DFT results

compound, space group, expt., method, result
orthorhombic PtTiSi2, Pmmm, -, r2SCAN, DOS within ~0.2 eV of E_F 0.516 states/eV per atom; average electron speed at the Fermi level 4.938 10⁵ m/s
tetragonal Cu4Ti3, I4/mmm, "ordered moment 0.17 μB (single crystal, for Ti, 5 K, single-crystal neutron diffraction)", MS-B86bl, DOS within ~0.2 eV of E_F 0.400 states/eV per atom; near-E_F spin polarization -6.25 %; largest local magnetic moment (spin contribution) 0.368 μ_B